Computed values

ZnIn2SnSb4 in I-42m; HSE; mean atomic volume 33.4 Å3/atom
CaSn(BO$_3$)$_2$ in No. 148; r²SCAN; mean atomic volume 11.0 Å3/atom; vs experiment: volume 10.96 Å³/atom (diffraction)
NaBa$_3$O(0 1 1) slab in No. 38; the study of adsorption in BEEF-vdW (on RPBE's structures); BEEF-vdW ensemble spread of the H* binding energy 0.15 eV
FeNi$_5$Al$_2$ in No. 123; r²SCAN; net magnetization 0.51 μ_B/atom
HfTiC in C2/m; r²SCAN; volumetric mass density 8.82 g/cm³; energy relative to competing phases 73 meV atom⁻¹; E$_{coh}$ per atom 6.94 eV per atom; DOS at the Fermi level 0.56 per eV per atom
Sr$_{16}$V$_7$WO$_{32}$ in No. 2; r²SCAN+U; E$_{form}$ -3.00 eV per atom
NbSeCl$_3$ in No. 13; r²SCAN+rVV10; bulk modulus 18 GPa
Cu$_2$CdSiTe$_3$S in No. 8; r²SCAN+rVV10; calculated band gap 0.74 eV
Tl3BiTe in P21/m; r²SCAN+rVV10; shear modulus μ 9 GPa; Young's modulus 25 GPa
LaWBO$_6$ in No. 4; r²SCAN+U; volumetric mass density 6.18 g/cm³; energy relative to competing phases 3 meV atom⁻¹
TaNb$_4$C$_5$ in No. 166; r²SCAN; E$_{form}$ -0.65 eV per atom
PbB$_4$O$_7$(0 1 1) slab in No. 31; r²SCAN; surface energy 0.93 J/m^2
Mn$_5$Si$_2$(1 1 0) slab in No. 92, slab: large; learned potential, on a structure that it relaxed and DFT didn't; nitrogen adsorption energy predicted by a machine-learning interatomic potential on a structure optimised by the potential rather than by DFT -0.85 eV; oxygen adsorption energy predicted by a machine-learning interatomic potential on a structure optimised by the potential rather than by DFT -1.36 eV; MLIP-predicted adsorption energy difference (N minus O) at the MLIP-optimized geometry without DFT reoptimization 0.514 eV
Ti$_7$RuSi$_8$O$_{28}$ in No. 1; r²SCAN+U; volumetric mass density 3.78 g/cm³; energy relative to competing phases 101 meV atom⁻¹
Sc$_5$Ga$_2$Sb$_2$ in No. 64; r²SCAN; volumetric mass density 5.05 g/cm³; energy relative to competing phases -30 meV atom⁻¹; E$_{coh}$ per atom 4.34 eV per atom; DOS at the Fermi level 0.40 per eV per atom
Au$_2$CdIn$_2$ in No. 194; r²SCAN; shear modulus μ 12 GPa; Young's modulus 34 GPa